Calculated properties

Task: estimate the rev-vdW-DF2 result for Sn3GeO4 (Cm) (remark: doubtful: the cell's symmetry or starting geometry may have kept it from a lower structure).
Answer: hole mass (harmonic mean over directions) 1.000 m_e

Task: estimate the SevenNet-0+D3(BJ) (machine-learned potential) result for ordered Mg0.5Zn0.5Ga2O4 (F-43m).
Answer: shear modulus (Hill average) 65.72 GPa, Young's modulus (Hill average) 174.8 GPa, elastic constant C11 221.0 GPa, elastic constant C12 146.2 GPa, elastic constant C44 95.81 GPa and Poisson's ratio (Hill average) 0.330

Task: estimate the GLLB-SC result for SrCdSbF (P4/nmm).
Answer: computed band gap 1.13 eV

Task: estimate the DFT (PBEsol) result for zinc-blende ZnS (F-43m) (remark: without LO-TO splitting).
Answer: highest zone-center phonon 281 cm⁻¹
Experimentally, it has a highest zone-centre phonon of 278 cm⁻¹ (at 16 K, by Raman scattering).